Simulation summary

compound & symmetry & system & theory & remark & result & expt. \\
\hline
triclinic Cs₄Ni₂Te₅S & P1 & - & r2SCAN+rVV10 & - & ΔE_f -0.80 eV/atom & - \\
hexagonal Zn₃Sc₂N₄ & P6₃/mmc & - & r²SCAN & - & ΔE_f -0.98 eV/atom & - \\
orthorhombic tellurium trioxide & Pnma & - & r²SCAN & - & average volume per atom 11.7 Å³ per atom & TeO3 (R-3c): volume = 11.27 Å³/atom (diffraction) \\
trigonal CdGa₃₂Al₃N₃₆ & P3m1 & - & r²SCAN & the magnetic order is undecided & largest site-resolved magnetic moment 0.16 μB; spin polarization ratio at the Fermi energy (absolute value) 74 %; magnetic energy difference ΔE = E_other − E_FM (lowest-energy other order) 0.0 meV per magnetic atom & - \\
hexagonal ThIrAlH₂ & P6₃/mmc & - & r²SCAN & - & largest site-resolved magnetic moment 0.06 μB; J_s 0.07 T; spin polarization ratio at the Fermi energy (absolute value) 45 % & - \\
tetragonal Zn₂GeSiP₄(211) surface & I-4 & - & r2SCAN+rVV10 & - & surface energy per unit area 1.18 J/m2 & - \\
AuCu3-type TmPt₃ & - & - & r²SCAN & - & ΔE_f -1.17 eV/atom & formation enthalpy = -364 kJ/mol (give or take 0.022, by direct synthesis calorimetry) \\
V2W3O14 & P1 & scheme: MBD-FI, parts: layers & HSE06 without dispersion (on r2SCAN+D4's structures) & - & HSE06 interlayer binding energy without van der Waals correction 5.0 meV Å⁻² & - \\
tetragonal Cu₂MoO₄ & P4/nbm & - & r²SCAN & - & D_calc 5.08 g cm⁻³; E_hull (compound itself excluded from the hull) 88 meV/atom; cohesive energy 4.87 eV/atom & - \\
orthorhombic Y₂BiGaO₇ & Imma & - & r²SCAN & - & net magnetic moment μ 0.00 μB/atom & - \\
trigonal NaZr₂S₃ & P-3m1 & - & r²SCAN & - & net magnetic moment μ 0.00 μB/atom & - \\
cubic NaHg & Pm-3m & - & r²SCAN & - & average volume per atom 24.8 Å³ per atom & NaHg (Cmcm): volume = 25.26 Å³/atom (diffraction) \\
orthorhombic SnGe₂ & Imma & - & r²SCAN & - & ΔE_f 0.07 eV/atom & - \\
trigonal Cs₃K(TeO₃)₂ & P321 & - & r2SCANh & - & calculated minimum direct band gap 4.79 eV; D_calc 4.51 g cm⁻³; E_hull (compound itself excluded from the hull) 17 meV/atom & - \\
Ni3PtSi4 & P21/m & - & r²SCAN & - & net magnetic moment μ 0.00 μB/atom & - \\
MnSi & Pnma & (011) surface & r²SCAN & - & vacuum work function 4.51 eV & - \\